Q: What does GGA-PBEsol give for α-SnS [Pnma] (remark: doubtful: it relaxed to a cell whose proportions differ from the given one's by over 8%)?
A: The V/N is 23 A^3/atom.
As measured, it has a volume of 24.54 Å³/atom (diffraction).

Task: estimate the r2SCAN+D3(BJ)+SOC result for Zr2Ti3VO2 [Imm2] (-2.4% uniaxial strain along [010]).
Answer: V/N 14 A^3/atom

Task: estimate the GGA-PBEsol result for Sc2C3N6 [C2/m].
Answer: V/N 11 A^3/atom

Task: estimate the SevenNet-0 (machine-learned potential) result for Cd2MgZn3Te6 [P1].
Answer: V/N 32 A^3/atom

Q: What does SevenNet-l3i5 (machine-learned potential) give for Mo3HfCN3 [#38] (remark: doubtful: it relaxed to a cell whose proportions differ from the given one's by over 8%)?
A: The V/N is 11 A^3/atom.

Q: What does r²SCAN give for NiIr4Si2 [#166] (+1.5% biaxial strain in the (0001) plane)?
A: The V/N is 14 A^3/atom.

Task: estimate the LDA result for TaNaOCl4 [#5] (-1.6% biaxial strain in the (100) plane).
Answer: V/N 20 A^3/atom

Task: estimate the GGA-PBEsol result for Sc2AgRbS4 [#187].
Answer: V/N 21 A^3/atom